DFT results

A slab cut parallel to the (110) plane of CaLa (t_film ≈ 10 Å, surface ∥ parent {100}_cubic, outermost Ca → Ba) was studied in r2SCAN meta-GGA, where its theoretical E_gap equals 0.00 eV.
A slab cut parallel to the (10-10) plane of YNi2Ge (around 10 Å in thickness, indices relative to the ordered structure's axes, outermost Ni exchanged for Au) was studied in DFT (PBEsol), where its theoretical E_gap equals 0.00 eV.
Mg4Ag5Bi (P4/mmm) was studied in HSE06 hybrid DFT, where its theoretical E_gap equals 0.00 eV.
the Sc2Pt4AlSi(010) surface (Amm2) (3.5 Å thick layer) was studied in DFT (PBEsol), where its theoretical E_gap equals 0.00 eV.
Within HSE06 hybrid DFT, the (100) surface of Cu2CdSiS4 (I-42m) (8.1 Å film) is found to have a theoretical E_gap of 1.29 eV. As measured, bulk Cu2CdSiS4 (Pmn21) has a band gap of 2.52 eV (powder, UV/Vis/NIR diffuse reflectance).
Nb2AlMo (Fm-3m) was studied in MS1, where its theoretical E_gap equals 0.00 eV.
Within r²SCAN+D3(BJ)-ATM, the sodium aluminium hydride(101) surface (I41/a) (9.0 Å thick layer) is found to have a theoretical E_gap of 5.16 eV.
Within DFT-LDA, a slab cut parallel to the (100) plane of Ir4Al (t_film ≈ 9 Å, surface ∥ parent {310}_cubic, outermost Ir → Pt) is found to have a theoretical E_gap of 0.00 eV.
the BeZn2Se2Te(11-20) surface (P3m1) (8.0 Å thick layer) was studied in DFT (PBEsol), where its theoretical E_gap equals 2.08 eV.
Within r2SCAN meta-GGA, the Sr2P(11-20) surface (R-3m) (8.9 Å thick layer) (remark: doubtful: the gap is so narrow that the bands may be crossed or inverted) is found to have a theoretical E_gap of 0.03 eV.
The (100) surface of WTi3C4 (I4/mmm) (10.7 Å film) was studied in HSE06 hybrid DFT, where its theoretical E_gap equals 0.00 eV.
La6Ni4N6SbP3 (Amm2) was studied in HSE06 hybrid DFT, where its theoretical E_gap equals 0.00 eV.